Calculated properties

FePS3 in #12 by r2SCAN+rVV10 (remark: not the ground state) → largest spin moment on one atom 3.386 μB [measured: ordered moment = 4.52 μB (monoclinic layered, single crystal, for Fe, 2 K, single-crystal neutron diffraction)]
CdFe2O4 in #141, +2% (001) biaxial strain, out-of-plane dimension fixed by PBE → largest spin moment on one atom 3.800 μB
calcite-type VBO3 by PBE (remark: doubtful) → largest spin moment on one atom 1.589 μB
CuCr4AlTe8 in #216, uniaxially strained by +1.2% along [110] by PBE → largest spin moment on one atom 2.977 μB, energy relative to the unstrained cell 0.688 meV/atom, uniaxial stress, positive in tension 0.702 GPa
La2Co3Ge3Si2 in Ibam by PBE → largest spin moment on one atom 0.580 μB
FeTaO4 in #22, uniaxial [100] strain of +1.6%, laterally clamped by PBEsol → largest spin moment on one atom 3.718 μB, energy relative to the unstrained cell 3.232 meV/atom, uniaxial stress, positive in tension 5.613 GPa [measured: unstrained FeTaO4 (P42/mnm): ordered moment = 2.96 μB (for Fe, 77 K)]
NaBa2Ni3O6 in #69 by r2SCAN → largest spin moment on one atom 0.520 μB
Mn2ZrTiO6 in R3 by LDA+U → largest spin moment on one atom 4.530 μB
ordered Ta0.5Nb0.5Co2 in #216 by PBE (remark: doubtful) → largest spin moment on one atom 0.000 μB
Mn3Cr4O6F6 in #217 by PBE+U → largest spin moment on one atom 4.570 μB
Eu2Ru6Co9Ga2 in #166 by PBE+U → largest spin moment on one atom 6.700 μB
Tl3CeF6 in Fm-3m, at 0.5 GPa by HSE06 → largest spin moment on one atom 0.905 μB
Ba2RuSnO6 in #123 by PBE (remark: doubtful) → largest spin moment on one atom 1.515 μB
CsNiCl3 in #194 by PBEsol → largest spin moment on one atom 1.443 μB [measured: ordered moment = 1.05 μB (for Ni, extrapolated to 0 K)]
Co2Mn3SbO8 in #166 by PBE+U → largest spin moment on one atom 4.420 μB
LiNiInF6 in #163 by PBE+U → largest spin moment on one atom 1.850 μB